MS2 predicts that TiNbGaC (space group P-6m2, no. 187) has an electronic DOS in a window of about ±0.2 eV centered on the Fermi energy of 0.292 states/eV per atom.

SOGGA gives LaAu2Ga2 (space group I4/mmm) an electronic DOS in a window of about ±0.2 eV centered on the Fermi energy of 0.534 states/eV per atom, a VRH shear modulus G of 33.45 GPa, a VRH-averaged elastic modulus E of 90.81 GPa, an elastic stiffness coefficient c11 of 153.9 GPa, an elastic stiffness coefficient c12 of 60.49 GPa and an elastic stiffness coefficient c13 of 95.80 GPa.

AM05 gives MoPt2Ag (space group P4/mmm, no. 123) an electronic DOS in a window of about ±0.2 eV centered on the Fermi energy of 0.552 states/eV per atom and a ⟨v_F⟩ of 5.175 10⁵ m/s.

HISS gives Cu7Co (space group Fm-3m, no. 225) (remark: not the ground state) an electronic DOS in a window of about ±0.2 eV centered on the Fermi energy of 0.227 states/eV per atom, a spin polarization P close to the Fermi level of 2.01 % and a largest atomic spin magnetic moment of 2.014 μB.

HSEsol gives MgPt5P (space group P4/mmm, no. 123) an electronic DOS in a window of about ±0.2 eV centered on the Fermi energy of 0.309 states/eV per atom.

SCAN gives RuPdSi (space group F-43m, no. 216) an electronic DOS in a window of about ±0.2 eV centered on the Fermi energy of 0.649 states/eV per atom and a ⟨v_F⟩ of 5.522 10⁵ m/s.

DFT (PBEsol) gives Ti4PdAg3 (space group P4/mmm, no. 123) (lattice fixed to that of Sc4PdAg3) an electronic DOS in a window of about ±0.2 eV centered on the Fermi energy of 1.371 states/eV per atom, a spin polarization P close to the Fermi level of 22.24 % and a largest atomic spin magnetic moment of 0.884 μB.

DFT (PBEsol) predicts that Ca3CoC4 (space group C2/m, no. 12) ((100) in-plane biaxial strain of +0.5%) has an electronic DOS in a window of about ±0.2 eV centered on the Fermi energy of 0.304 states/eV per atom, an energy relative to the unstrained structure of 0.212 meV/atom and a mean in-plane stress σ_∥ (positive = tensile) of 0.431 GPa.

SCAN+rVV10 predicts that CoSi2 (space group I4/mcm) (at 4.5 GPa) has an electronic DOS in a window of about ±0.2 eV centered on the Fermi energy of 0.306 states/eV per atom.

hybrid DFT (HSE06) gives Cu3In4 (space group Cmmm) an electronic DOS in a window of about ±0.2 eV centered on the Fermi energy of 0.277 states/eV per atom.

r2SCAN+rVV10 gives Pd8Ga (space group I4/mmm) an electronic DOS in a window of about ±0.2 eV centered on the Fermi energy of 1.044 states/eV per atom.

DFT (PBEsol) predicts that Mo2CGe (space group R3m, no. 160) has an electronic DOS in a window of about ±0.2 eV centered on the Fermi energy of 0.570 states/eV per atom, a ⟨v_F⟩ of 4.583 10⁵ m/s, a VRH shear modulus G of 81.60 GPa, a VRH-averaged elastic modulus E of 218.3 GPa, an elastic stiffness coefficient c11 of 322.5 GPa and an elastic stiffness coefficient c12 of 156.9 GPa.

DFT (PBEsol) predicts that Ta2TiMoP4 (space group Pmm2) has an electronic DOS in a window of about ±0.2 eV centered on the Fermi energy of 0.222 states/eV per atom, a VRH shear modulus G of 125.7 GPa, a VRH-averaged elastic modulus E of 312.0 GPa, a Poisson's ratio ν_H in the Hill approximation of 0.241, a longitudinal wave velocity of the polycrystalline aggregate of 6.492 km s⁻¹ and a shear sound speed (polycrystalline) of 3.794 km s⁻¹.

DFT (LDA) gives rock-salt zinc telluride an electronic DOS in a window of about ±0.2 eV centered on the Fermi energy of 0.490 states/eV per atom, a ⟨v_F⟩ of 7.109 10⁵ m/s and an energy difference ΔE with respect to the zincblende phase of 247.3 meV/atom.

revTPSS predicts that KRbAuBr3I (space group Pm, no. 6) has an electronic DOS in a window of about ±0.2 eV centered on the Fermi energy of 0.405 states/eV per atom.

LAK gives Hf2Sn2O (space group P4/mmm) an electronic DOS in a window of about ±0.2 eV centered on the Fermi energy of 0.349 states/eV per atom.

hybrid DFT (HSE06) gives IrPt2Cu (space group Pmmm, no. 47) an electronic DOS in a window of about ±0.2 eV centered on the Fermi energy of 0.720 states/eV per atom and a ⟨v_F⟩ of 3.701 10⁵ m/s.

N12-SX gives Ag3Ga (space group P-6m2, no. 187) an electronic DOS in a window of about ±0.2 eV centered on the Fermi energy of 0.155 states/eV per atom and a ⟨v_F⟩ of 14.39 10⁵ m/s.

optB88-vdW predicts that Tl2Au2Se3S (space group Amm2, no. 38) has an electronic DOS in a window of about ±0.2 eV centered on the Fermi energy of 0.076 states/eV per atom.

DFT (LDA) gives CoS2 (cobalt disulfide) (space group Pnnm, no. 58) an electronic DOS in a window of about ±0.2 eV centered on the Fermi energy of 0.876 states/eV per atom and a largest atomic spin magnetic moment of 0.002 μB. Measurements on CoS2 (pyrite, Pa-3) find an ordered moment of 0.9 μB (for Co, 2 K).

DFT (LDA) gives ZrRh2Cu (space group Fm-3m, no. 225) an electronic DOS in a window of about ±0.2 eV centered on the Fermi energy of 0.871 states/eV per atom and a ⟨v_F⟩ of 2.682 10⁵ m/s.

DFT (LDA) gives MoCo3 (space group Pm-3m) an electronic DOS in a window of about ±0.2 eV centered on the Fermi energy of 0.938 states/eV per atom, a ⟨v_F⟩ of 2.354 10⁵ m/s, a largest atomic spin magnetic moment of 0.000 μB and a spin polarization P close to the Fermi level of -2.24 %.

r2SCAN-L predicts that Mg2AlSi (space group Amm2, no. 38) has an electronic DOS in a window of about ±0.2 eV centered on the Fermi energy of 0.224 states/eV per atom and a ⟨v_F⟩ of 8.166 10⁵ m/s.

DFT (PBEsol) predicts that ScRhNiIn (space group F-43m) has an electronic DOS in a window of about ±0.2 eV centered on the Fermi energy of 0.757 states/eV per atom, a ⟨v_F⟩ of 4.093 10⁵ m/s, an unscreened plasma energy averaged over polarisation directions of 5.270 eV and a direction-averaged resistivity scaling figure of merit (ρ_0λ) of 8.772 10⁻¹⁶ Ω m².